Computed values

| compound | symmetry | method | V/N [Å³ per atom] | measured |
|---|---|---|---|---|
| BaPt(BO₃)₂ | R3̄, no. 148 | r²SCAN+rVV10 | 12 | - |
| Rb4SnCl6 | R-3c | r²SCAN+rVV10 | 32 | - |
| ScAl₂Cr₃S₈ | R3̄m, no. 166 | r²SCAN | 19 | - |
| ZrNi4Zn | F-43m | r²SCAN | 13 | - |
| YbLu₂Te₄ | C2/m, no. 12 | r²SCAN+rVV10 | 33 | - |
| Cu₂Pd₃F₁₀ | P2₁/c, no. 14 | r²SCAN | 13 | - |
| MnRhSb | P4/nmm | r²SCAN | 18 | MnRhSb (F-43m): volume 19.34 Å³/atom (diffraction) |
| K₃AuH₅ | I4/mcm, no. 140 | r²SCAN | 18 | - |
| LiCuGe | Cmcm, no. 63 | PBEsol | 14 | - |
| Na₂H(OH) | P4₂/m, no. 84 | PBE | 14 | - |
| Cs₂Co₂Te₂Cl | I4/mmm, no. 139 | r²SCAN+rVV10 | 29 | - |
| K2SiS3 | C2/m | r²SCAN+rVV10 | 26 | - |
| In₆W₅O₂₄ | P2, no. 3 | r²SCAN | 12 | - |
| TiOBr | Pmmn, no. 59 | PBE | 21 | volume 18.77 Å³/atom (diffraction) |
| Sr2CoSbO6 | P-1 | r²SCAN | 12 | - |
| TaBr₄F | I4/m, no. 87 | r²SCAN+rVV10 | 28 | - |